Calculated properties

Task: estimate the HSE06 result for Ga$_{5}$HfZr$_{2}$ (I4mm) (remark: doubtful: it includes the strain energy of another functional's geometry).
Answer: E$_{form}$ -0.52 eV/atom

Q: What does PET-MAD-S 1.6 (machine-learned potential) give for InB$_{3}$As$_{2}$Sb$_{2}$ (R3m)?
A: The elastic modulus C$_{44}$ is 41.23 GPa, the ν (Hill average) is 0.250, the Vickers hardness (empirical model) is 7.964 GPa, the polycrystalline longitudinal elastic wave velocity v$_{l}$ is 5.195 km/s, the v$_{t}$ (polycrystal) is 3.001 km/s and the Debye temperature from elastic wave velocities is 370.7 K.

Q: What does PET-OMat-S (machine-learned potential) give for Sr2HgP2 (I4/mmm) (remark: without LO-TO splitting)?
A: The highest Γ-point phonon frequency is 322 cm-1.

Task: estimate the PET-OMAD-S (machine-learned potential) result for Bi2Ir (No. 225).
Answer: polycrystalline longitudinal elastic wave velocity v$_{l}$ 3.276 km/s, v$_{t}$ (polycrystal) 1.525 km/s and Debye temperature from elastic wave velocities 175.9 K

Q: What does PBEsol give for aluminum monoxycarbide (R-3m)?
A: The harmonic mean of the directional hole effective masses is 0.626 m0, the isotropic shear modulus μ (Hill approximation) is 127.9 GPa, the Young's modulus E in the Hill approximation is 314.7 GPa, the energy relative to the P-4m2 phase is -37.60 meV per atom and the ν (Hill average) is 0.230.

Q: What does r2SCAN give for ordered Zn$_{0.75}$Cd$_{0.25}$S (P-43m)?
A: The E$_{form}$ is -0.94 eV/atom.

Q: What does PBEsol give for reidite (zirconium silicate) (P = 15 GPa)?
A: The lowest zone-center optical phonon frequency (negative if imaginary) is 209.3 cm-1, the average ε$_{∞}$ is 4.553, the directionally averaged long-wavelength refractive index is 2.134 and the birefringence Δn (n$_{e}$ − n$_{o}$) is -0.004.
Experiment gives ZrSiO4 (phase not stated) at ambient pressure an electronic permittivity of 3.8 (refractive index squared). Experiment gives ZrSiO4 (zircon, I41/amd) at ambient pressure a refractive index of 1.95 (average) and a size of the birefringence of 0.055 (at 589 nm).

Task: estimate the r2SCAN result for AgMoFr$_{2}$Cl$_{6}$ (Fm-3m).
Answer: electron effective mass m* 0.46 m0

Q: What does PET-MAD-S 1.6 (machine-learned potential) give for In$_{6}$Ir (P4/mmm) (-1.5% isotropic strain within the (110) plane)?
A: The V/N is 23.5 A^3/atom.

Q: What does MACE-MPA-0 (machine-learned potential) give for RbCd$_{4}$P$_{2}$Bi (R-3m) (remark: without LO-TO splitting)?
A: The highest Γ-point phonon frequency is 237 cm-1.

Q: What does r2SCAN give for Sc3HfZr2Ir6 (C2/m)?
A: The E$_{form}$ is -1.03 eV/atom.

Task: estimate the PBEsol result for TaW (Fd-3m) (remark: doubtful: two programs disagree under PBEsol).
Answer: bulk resistivity at room temperature 6.2 μΩ·cm

Task: estimate the SCAN result for HfIrAs (F-43m) (on the lattice of TiIrAs).
Answer: calculated direct band gap 0.457 eV

Q: What does r2SCAN give for ScRb$_{3}$Cl$_{6}$ (R-3) (remark: doubtful)?
A: The harmonic mean of the directional hole effective masses is 4.605 m0.

Q: What does WC give for Al$_{2}$GaN$_{3}$ (Cmc2$_{1}$)?
A: The calculated direct band gap is 3.323 eV.
Measurements on Al2GaN3 (alloy, P63mc) find a band gap of 4.87 eV (film, optical transmittance and reflectance).

Q: What does MS2 give for AlGa$_{2}$HgBa (I-4m2)?
A: The calculated E$_{g}$ is 0.00 eV.

Q: What does vdW-DF-cx give for CuZn$_{2}$ (P4/nmm) (-3.6% biaxial strain parallel to (001), zero out-of-plane strain)?
A: The DOS near E$_{F}$ (about ±0.2 eV) is 0.208 states/eV per atom.

Q: What does PBEsol+D3 give for MgGeN2 (R-3m)?
A: The lowest zone-center optical phonon frequency (negative if imaginary) is 221.3 cm-1.

Task: estimate the PET-MAD-S 1.6 (machine-learned potential) result for ordered Al$_{0.5}$Ga$_{0.5}$Sb (R3m) (superlattice with a 4 + 4 repeat).
Answer: V/N 29.2 A^3/atom

Q: What does r2SCAN give for Sc$_{2}$SeS$_{2}$ (Pm)?
A: The electron effective mass m* is 0.81 m0.

Task: estimate the HSE06 result for Ag$_{3}$NaCl$_{3}$Br (P4/mmm) (remark: doubtful: it includes the strain energy of another functional's geometry).
Answer: mixing energy relative to Na$_{4}$Cl$_{3}$Br and Ag$_{4}$Cl$_{3}$Br in the Pm-3m structure 0.572 meV per atom

Task: estimate the PBEsol result for SnIn$_{2}$S$_{5}$ (P1).
Answer: static dielectric constant 10.4

Task: estimate the MACE-MPA-0 (machine-learned potential) result for ZrMg$_{2}$S$_{3}$O (Cm).
Answer: isotropic shear modulus μ (Hill approximation) 19.69 GPa, Young's modulus E in the Hill approximation 49.39 GPa, maximum zone-centre phonon frequency ω$_{max}$ of the modelled cell 497.6 cm-1, ν (Hill average) 0.254, polycrystalline longitudinal elastic wave velocity v$_{l}$ 4.627 km/s and v$_{t}$ (polycrystal) 2.656 km/s

Q: What does r2SCAN give for ordered Cd$_{0.5}$Hg$_{0.5}$S$_{0.25}$Se$_{0.5}$Te$_{0.25}$ (Amm2)?
A: The E$_{form}$ is -0.45 eV/atom.

Task: estimate the PBEsol result for Al6AsN5 (P31m).
Answer: B$_{0}$ 167 GPa

Task: estimate the r2SCAN result for ordered Ba$_{0.5}$Ca$_{0.5}$Eu$_{2}$ (P4/mmm).
Answer: DOS near E$_{F}$ (about ±0.2 eV) 1.471 states/eV per atom, spin polarisation in the vicinity of the Fermi level 53.51 % and maximum atom-resolved spin moment 7.587 μB

Task: estimate the r2SCAN+D3(BJ) result for ordered Mo$_{0.25}$W$_{0.75}$SSe (P1).
Answer: density ρ 7.842 g/cm3, ⟨d$_{NN}$⟩ 2.440 Å, lattice parameter a 6.458 Å, lattice parameter b 6.458 Å, lattice parameter c 6.638 Å and average distance from Mo to its 6 nearest neighbors 2.466 Å

Q: What does PET-OMAD-S (machine-learned potential) give for LuSi$_{2}$TaO$_{8}$ (I-4m2)?
A: The elastic modulus C$_{44}$ is 87.78 GPa, the ν (Hill average) is 0.305, the polycrystalline longitudinal elastic wave velocity v$_{l}$ is 7.093 km/s, the v$_{t}$ (polycrystal) is 3.758 km/s and the Debye temperature from elastic wave velocities is 564.9 K.

Q: What does PBEsol give for Sr3CaS4 (P4/mmm) (remark: without LO-TO splitting)?
A: The highest Γ-point phonon frequency is 278 cm-1.

Task: estimate the BLYP result for HfZn3 (P63/mmc).
Answer: calculated E$_{g}$ 0.00 eV

Q: What does PBEsol give for GaCu$_{2}$Ca$_{3}$ (P4/mmm)?
A: The B$_{0}$ is 43 GPa.

Q: What does revM11 give for CdLiRbTe$_{2}$ (I-4m2)?
A: The calculated E$_{g}$ is 6.21 eV.